{"compound": "CdAt2", "space_group": "P4_2/nmc, No. 137", "method": "r²SCAN+D3(BJ)", "V/N [Å³/atom]": 44.2}
{"compound": "FeCo2PtB2", "space_group": "Fmm2, No. 42", "method": "PET-OMat-S (machine-learned potential)", "V/N [Å³/atom]": 9.8}
{"compound": "Be2SeS", "space_group": "Cmmm", "method": "TM", "V/N [Å³/atom]": 16.2}
{"compound": "MnPtNi2", "space_group": "P4/mmm, No. 123", "method": "DFT (r2SCAN)", "V/N [Å³/atom]": 12.5}
{"compound": "Ga2AlN2P", "space_group": "Imm2", "system": "+1.6% biaxial strain in the (001) plane", "method": "PET-MAD-S 1.6 (machine-learned potential)", "V/N [Å³/atom]": 13.9}
{"compound": "Ba2La2O2S3", "space_group": "C2/m, No. 12", "method": "SevenNet-0 (machine-learned potential)", "V/N [Å³/atom]": 26.7}
{"compound": "ScTiAu4Al2", "space_group": "P4/mmm", "method": "DFT-PBEsol", "V/N [Å³/atom]": 16.7}
{"compound": "In5As4P", "space_group": "Imm2, No. 44", "method": "SCAN+rVV10", "V/N [Å³/atom]": 27.5}
{"compound": "Ga3AlAs4", "space_group": "R3m", "method": "DFT-PBEsol", "V/N [Å³/atom]": 22.7}
{"compound": "baddeleyite-type TaNO", "method": "DFT-PBEsol", "V/N [Å³/atom]": 10.6, "lab value": "volume 10.66 Å³/atom (diffraction)"}
{"compound": "Zn4SeS2Te", "space_group": "I-4, No. 82", "system": "-1% biaxial strain in the (100) plane", "method": "Stillinger-Weber (force field)", "V/N [Å³/atom]": 22.6}
{"compound": "Ga2B2N3As", "space_group": "Cm, No. 8", "method": "DFT-PBEsol", "V/N [Å³/atom]": 10.5}
{"compound": "Ti3Cu4", "space_group": "I4/mmm, No. 139", "system": "-0.5% uniaxial strain along [001]", "method": "hybrid DFT (HSE06)", "V/N [Å³/atom]": 13.9, "lab value": "unstrained Ti3Cu4 (I4/mmm): volume 13.86 Å³/atom (diffraction)"}
{"compound": "BaAuZn3", "space_group": "I4mm, No. 107", "method": "r²SCAN+rVV10", "V/N [Å³/atom]": 21.7}
{"compound": "Mg2HgZnTe4", "space_group": "Pmm2", "method": "DFT (LDA)", "V/N [Å³/atom]": 31.7}
{"compound": "YAg2Zn2", "space_group": "I4/mmm, No. 139", "system": "+2.4% biaxial strain in the (110) plane", "method": "DFT-PBEsol", "V/N [Å³/atom]": 19.2}
{"compound": "MgLu3O", "space_group": "Pm-3m, No. 221", "system": "+1% biaxial strain in the (111) plane", "method": "PET-OMAD-S (machine-learned potential)", "V/N [Å³/atom]": 20.3}
{"compound": "MgHg2ZnSe4", "space_group": "R3m", "method": "PET-OMAD-S (machine-learned potential)", "V/N [Å³/atom]": 26.4}
{"compound": "Ca2AuP", "space_group": "R3m", "method": "PET-OMAD-S (machine-learned potential)", "V/N [Å³/atom]": 25.8}
{"compound": "Li2InGaTe4", "space_group": "I-4, No. 82", "method": "DFT-PBEsol", "V/N [Å³/atom]": 30.8}
{"compound": "In3Al4P4As3", "space_group": "R3m, No. 160", "system": "at 4 GPa", "method": "r²SCAN+D4", "V/N [Å³/atom]": 22.4}
{"compound": "Y2O2BrI", "space_group": "P4mm", "method": "HSE06+D3", "V/N [Å³/atom]": 22.4}
{"compound": "Rh5Co", "space_group": "P4/mmm, No. 123", "system": "at 6 GPa", "method": "DFT (r2SCAN)", "remark": "doubtful", "V/N [Å³/atom]": 13.1}
{"compound": "TaGe2", "space_group": "P6222", "method": "HSEsol", "V/N [Å³/atom]": 15.6, "lab value": "volume 15.79 Å³/atom (diffraction)"}